First-principles data

| Crystal | Space group | System | experiment | Theory | Remark | Volume [Å³/atom] |
|---|---|---|---|---|---|---|
| Ti4CoAg8Al3 | #123 | at p = 8 GPa | - | PBEsol | doubtful | 15.1 |
| Ba2Cd4InSi3 | #115 | - | - | PBEsol | - | 24.2 |
| Ta2Te3 | C2/m | -1% biaxial strain in the (001) plane | unstrained Ta2Te3 (C2/m): volume = 25.83 Å³/atom (diffraction) | r²SCAN+D3(BJ) | - | 25.8 |
| PtNi7 | P-6m2 | - | - | EAM (force field) | - | 11.1 |
| SrPbO3 | #167 | - | SrPbO3 (Pnma): volume = 14.54 Å³/atom (diffraction) | PET-OMat-S (machine-learned potential) | - | 15.4 |
| Li2CrBr4 | C2/m | -0.8% biaxial strain in the (010) plane | - | HSE06 | - | 23.9 |
| Zr2RhCu3Al2 | #156 | - | - | PET-OMat-S (machine-learned potential) | - | 15.9 |
| Ba2CuAgSb2 | P-6m2 | - | - | N12 | - | 29.5 |
| RuBi2O6 | #12 | (100) in-plane biaxial strain of +1.6% | - | SevenNet-0 (machine-learned potential) | - | 14.1 |
| LaCrB4 | Cmmm | - | - | PBEsol | - | 10.6 |
| TaNbCN | #12 | - | - | PBEsol | - | 10.8 |
| CaLa5S8 | #82 | - | - | r²SCAN+SOC | - | 23.8 |
| Ca2Pd3AgGa4 | #115 | - | - | PBEsol | - | 18.7 |
| Ba5SrTi4O14 | #38 | -0.5% strain applied along the [001] axis | - | rigid-ion Morse (force field) | - | 14.1 |
| ZnTi2O4 | Cmcm | - | - | PET-OMat-S (machine-learned potential) | - | 10.2 |
| LaMgBi2 | #139 | - | - | PBEsol | - | 29.1 |
| Hf2TiSiO8 | #10 | at p = 6 GPa | - | MS-B86bl | - | 10.7 |
| PdHBr6 | #12 | - | - | rev-vdW-DF2 | - | 26.0 |
| Ce2NOCl | #11 | - | - | PBEsol | - | 18.6 |
| Pd7Ge | Fm-3m | - | - | AM05 | - | 14.4 |
| chalcopyrite AuInS2 | - | - | - | PET-OMat-S (machine-learned potential) | - | 24.9 |
| Sr2Au3Ag4 | #69 | +1.5% strain applied along the [001] axis | - | PBEsol | - | 21.1 |
| Pt2Co5Ni3 | #156 | at p = 10 GPa | - | SevenNet-0 (machine-learned potential) | - | 11.5 |
| Al3PtAu2 | P4/mmm | - | - | LDA | - | 15.0 |